According to DFT (r2SCAN), ZrS2 [Fm-3m] has a volume of 20.4 Å³ per atom. At the DFT (r2SCAN) level, tetragonal NaPbAs [P42/mmc] shows a volume of 31.0 Å³ per atom. At the DFT (PBEsol) level, Mn3Ge [Pm-3n] (-2% uniaxial strain along [001]) shows a volume of 11.1 Å³ per atom. According to DFT (PBEsol), orthorhombic CuInSiO4 [I212121] (at 3 GPa) has a volume of 11.4 Å³ per atom. According to rigid-ion Morse (force field), trigonal titanium dioxide [P3121] has a volume of 19.2 Å³ per atom. Experiment gives TiO2 (P42/mnm) a volume of 10.41 Å³/atom (diffraction). At the DFT (PBEsol) level, rhombohedral Cs4HfSnCl12 [R-3m] shows a volume of 30.7 Å³ per atom. At the DFT (PBE) level, monoclinic LuTiO3Cl [C2/m] (+0.8% biaxial strain in the (010) plane) shows a volume of 14.8 Å³ per atom. According to DFT (PBEsol), trigonal calcium nitride chloride [P-3m1] has a volume of 18.7 Å³ per atom.